Computed values

Formula  Space group  Case  Method  Result  experiment
BiTaO4  P-1  Zn substituting for Ta (site 1 of 2), 1 in 4  hybrid DFT (HSE06)  computed largest eigenvalue gap in the neighborhood of the Fermi level 1.915 eV; computed highest occupied to lowest unoccupied eigenvalue gap 0.953 eV; total magnetic moment per cell 1 μB; max. atomic spin moment ms 0.178 μB  undoped BiTaO4 (P-1): band gap 3.06 eV (powder, UV-vis diffuse reflectance)
CaGa4O7  C2/c  Se substituting for O (site 1 of 4), 1 in 14  GW (G₀W₀@r²SCAN)  computed largest eigenvalue gap in the neighborhood of the Fermi level 3.335 eV; computed highest occupied to lowest unoccupied eigenvalue gap 3.335 eV  -